## Pb$_4$SSb$_2$ in I4/mmm, tetragonal
r2SCAN+SOC results
electronic DOS in a window of about ±0.2 eV centered on the Fermi energy: 0.290 states/eV per atom

## Cl$_2$NbSe$_2$, 2D sheet, uniaxial strain ε$_{yy}$ = +2%, y in-plane and ⊥ shortest lattice vector
HSE12 results
electron affinity χ: 3.69 eV

## C$_4$Hf$_5$N in R-3m, rhombohedral
r²SCAN results
calculated density: 12.84 g/cm^3
mean nearest-neighbor separation: 2.283 angstrom
cell parameter a: 3.270 angstrom
length of lattice vector c: 39.97 angstrom
⟨d$_{NN}$⟩ (Hf site, 6-fold coordination): 2.312 angstrom

## Fe$_2$Hf$_3$Ni in I4/mmm, tetragonal
PBEsol results
volume: 15.1 Å3/atom

## CuFe$_2$Ni$_9$ in P4/mmm, tetragonal
PBEsol+DMFT results
largest persistent d-electron local moment in the paramagnet: 2.449 Bohr magnetons
largest unscreened (instantaneous) d-shell local moment: 2.696 Bohr magnetons

## MnPbSc in P4/nmm, tetragonal, keeping the ScMnGe lattice
PBEsol results
total magnetic moment per atom: 0.69 μB per atom

## Pb$_4$STe$_3$ in R-3m, rhombohedral, R3m ordering, 12% unlike pairs
PBEsol results
calculated E$_{gap}$: 0.37 eV

## CaCuFeP$_2$ in I-4m2, tetragonal
PBEsol results
remark: not the ground state
total magnetic moment per atom: 0.32 μB per atom

## AgCu$_8$ in C2/m, monoclinic
PBEsol results
calculated E$_{gap}$: 0.00 eV

## BaIn$_6$Zn in P4/mmm, tetragonal
LDA results
remark: doubtful: it includes the strain energy of another functional's geometry
E$_f$: -0.25 eV atom⁻¹

## Pd$_2$TiZr in P4/mmm, tetragonal, ε$_{biax}$ = -1.5% in the (001) plane
r²SCAN results
volume: 16.8 Å3/atom

## PbSnO$_3$ (lead metastannate) in R-3, rhombohedral
GW (G0W0 from r2SCAN) results
calculated E$_{gap}$: 4.49 eV
experiment: PbSnO3 (Fd-3m): band gap 2.8 eV (powder, UV-vis diffuse reflectance)

## B$_3$Fe$_2$Os in R32, rhombohedral
r²SCAN results
calculated density: 10.41 g/cm^3
mean nearest-neighbor separation: 2.049 angstrom
cell parameter a: 4.733 angstrom
length of lattice vector c: 8.245 angstrom
⟨d$_{NN}$⟩ (Os site, 6-fold coordination): 2.121 angstrom

## Hf$_3$OPb in Cmcm, orthorhombic, ε$_{biax}$ = -3% in the (010) plane
r²SCAN results
electronic DOS in a window of about ±0.2 eV centered on the Fermi energy: 0.484 states/eV per atom
half-trace of the in-plane stress tensor (compression negative): -5.260 GPa

## Ca2In in Cmcm
r²SCAN results
remark: doubtful
electronic DOS in a window of about ±0.2 eV centered on the Fermi energy: 0.692 states/eV per atom

## Ag$_2$Co$_3$Cu$_2$ in Cm, monoclinic
PBEsol results
E$_f$: 0.29 eV atom⁻¹

## MoNb$_8$ in I4/mmm, tetragonal
vdW-DF3-opt2 results
volume: 17.5 Å3/atom

## LuO$_4$Sb in P2/c, monoclinic
mTASK results
calculated E$_{gap}$: 3.90 eV

## BaLa$_4$Sr$_4$ in I4/mmm, tetragonal
PBEsol results
electronic DOS in a window of about ±0.2 eV centered on the Fermi energy: 1.685 states/eV per atom
Voigt–Reuss–Hill shear modulus: 9.80 GPa
Young's modulus (Voigt–Reuss–Hill average): 24.87 GPa
elastic stiffness c11: 34.32 GPa
elastic stiffness c12: 3.55 GPa
elastic stiffness c13: 15.28 GPa

## C$_{16}$H$_{12}$N$_2$O$_8$PtS$_4$ in P-1, triclinic
r2SCAN+D3(BJ) results
volume: 11.1 Å3/atom
experiment: volume 11.49 Å³/atom (173 K, diffraction)

## KNbO3 in Pm-3m, +0.5% uniaxial strain along [001]
HISS results
calculated E$_g$ (direct): 4.291 eV
median optical transition energy: 7.525 eV

## CdHg$_2$STe$_2$ in I-4m2, tetragonal
optPBE-vdW results
elastic stiffness c44: 12.40 GPa
ν$_H$: 0.376
isotropic aggregate V$_P$: 2.791 km s⁻¹
shear sound speed (polycrystalline): 1.246 km s⁻¹
elastic-constant Debye temperature T$_D$: 129.6 K

## CdNa$_2$STe in P3m1, trigonal
PBEsol+D3 results
volume: 24.4 Å3/atom

## Cs2MgIBr3 in Immm, at 1.5 GPa
r²SCAN results
median optical transition energy: 8.867 eV